Computed values

Task: estimate the PBEsol result for Al3Fe8 (R-3m, #166).
Answer: largest atomic moment 2.33 μB, magnetisation 1.46 T, size of the spin polarisation at Fermi level 23 % and lead of parallel spins over the best other order 12 meV per magnetic atom

Q: What does r2SCAN give for SnPdSe2 (Pmn21, #31)?
A: The magnetic moment is 0.00 μB/atom.

Task: estimate the r2SCAN+rVV10 result for BeSiAsP (Cc).
Answer: volume 17.7 Å³/atom

Task: estimate the r2SCAN result for the (0001) surface of Ba2NF (R-3m).
Answer: surface energy 0.41 J/m2

Q: What does r2SCAN give for the (010) surface of NbIr5 (Cmmm)?
A: The surface energy is 2.85 J/m2.

Task: estimate the r2SCAN result for GaCa48Ge7O64 (Fm-3m, #225).
Answer: density 3.52 g/cm³, energy above competing phases 76 meV/atom, cohesive energy 5.54 eV/atom and states at Fermi level 0.22 per eV per atom

Task: estimate the r2SCAN result for ordered Mg0.75Zn0.25O (P-43m, #215).
Answer: density 3.55 g/cm³, energy above competing phases 107 meV/atom and cohesive energy 4.78 eV/atom

Q: What does LDA give for Ge?
A: The bulk modulus is 72 GPa.
Experiment gives it a bulk modulus of 75.2 GPa (single crystal, 298 K, from single-crystal stiffnesses).

Q: What does r2SCAN+rVV10 give for a neutral selenium vacancy in Hg3Rb2Se4 (Ibam, #72)?
A: The change of the net moment by a vacancy is 0.00 μB.

Q: What does r2SCAN give for Pd5La (P6/mmm, #191)?
A: The density is 10.06 g/cm³, the energy above competing phases is -36 meV/atom, the cohesive energy is 4.66 eV/atom and the states at Fermi level is 1.00 per eV per atom.

Task: estimate the r2SCAN result for a (100)-oriented surface of In5Cu2Zr4 (P2/m, #10).
Answer: adsorption energy of whole H2 in r2SCAN -0.32 eV

Task: estimate the an estimate of Ce³⁺'s light (PBEsol ΔSCF and a learned potential's force constants) result for BaSi2O5 (Pnma, #62).
Answer: estimated Stokes shift of Ce³⁺ 0.22 eV and estimated width of each of Ce³⁺'s two emission bands at 300 K 188 meV

Task: estimate the r2SCAN+U+rVV10 result for K3Mn2F7 (I4/mmm).
Answer: bulk modulus 58 GPa

Task: estimate the r2SCAN result for AlSiCN (Pmn21, #31).
Answer: formation energy -0.91 eV/atom

Task: estimate the r2SCAN result for LaFeRhSi2 (I-4m2).
Answer: volume 17.2 Å³/atom

Q: What does r2SCAN+rVV10 give for Mg2SrAs2 (P-3m1, #164)?
A: The elongation of the equilibrium shape is 1.08, the flatness of the equilibrium shape is 1, the share of the equilibrium shape on its main form of face is 89 %, the mean surface energy of the equilibrium shape is 0.69 J/m², the formation energy of a 5 nm particle is -1.008 eV per atom and the sphericity of the equilibrium shape is 0.837.

Q: What does the study of a defect (r2SCAN, against HSE06's band edges) give for interstitial Cu in PdSe2 (C2/c)?
A: The defect's formation energy in mid-gap, under the growth that favours it is 0.42 eV and the interstitial's formation energy in mid-gap, from its element is 0.20 eV.

Task: estimate the r2SCAN result for AlZn2Ba3 (C2/c, #15).
Answer: formation energy -0.20 eV/atom

Q: What does r2SCAN+U give for MnB2O4 (Pbcn, #60)?
A: The volume is 10.2 Å³/atom.

Task: estimate the r2SCAN result for the (010) surface of In3PTe3 (Pmn21).
Answer: surface energy 0.37 J/m2

Q: What does HSE06 give for orthorhombic InS?
A: The computed least direct gap is 2.42 eV and the computed band gap with spin-orbit coupling is 1.81 eV.
Experiment gives InS (Pnnm) a smallest direct gap of 2.44 eV (single crystal, 300 K, optical measurements) and a band gap of 2.11 eV (orthorhombic, single crystal, 10 K, optical absorption).

Q: What does r2SCAN give for AlCo6Tc5 (Cmmm, #65)?
A: The density is 9.46 g/cm³, the energy above competing phases is 168 meV/atom, the cohesive energy is 5.22 eV/atom and the states at Fermi level is 0.78 per eV per atom.

Task: estimate the r2SCAN+U result for a neutral O vacancy in CoTi2O5 (Cmcm) (O-rich).
Answer: formation energy 5.65 eV

Q: What does r2SCAN give for a (10-14)-oriented surface of LN-type SnZnO3 (remark: may be polar)?
A: The surface energy is 1.72 J/m2.

Q: What does r2SCAN give for a (011)-oriented surface of Ni7Hf2 (C2/m, #12) (non-spin-polarized)?
A: The work function is 4.26 eV.

Q: What does r2SCAN give for ReTaLa3O10 (Cm, #8)?
A: The volume is 14.0 Å³/atom.

Q: What does r2SCAN give for Ti6CuN4 (R-3m, #166)?
A: The bulk modulus is 202 GPa.

Q: What does DD-r2SCANH with spin-orbit coupling give for Zn6VO16P3 (P1, #1)?
A: The computed band gap is 7.15 eV.

Task: estimate the HSE06, as a correction to r2SCAN+rVV10 result for a (1110)-oriented surface of ordered Cd0.2Zn0.8O (I-4m2, #119).
Answer: ionisation energy by HSE06 at the most stable face 6.74 eV and electron affinity by HSE06 4.81 eV

Q: What does r2SCAN+rVV10 give for Ni5La2B4 (C2/m, #12)?
A: The density is 7.42 g/cm³, the energy above competing phases is -1 meV/atom, the cohesive energy is 5.78 eV/atom and the states at Fermi level is 0.41 per eV per atom.

Task: estimate the r2SCAN result for Ti2CSb (P63/mmc, #194).
Answer: surface energy of the lowest termination of the easiest face 0.28 J/m² and work function of the lowest termination of the easiest face 4.82 eV

Q: What does G₀W₀@r2SCAN give for GaAcO3 (Pm-3m, #221)?
A: The computed band gap by G0W0 is 5.61 eV.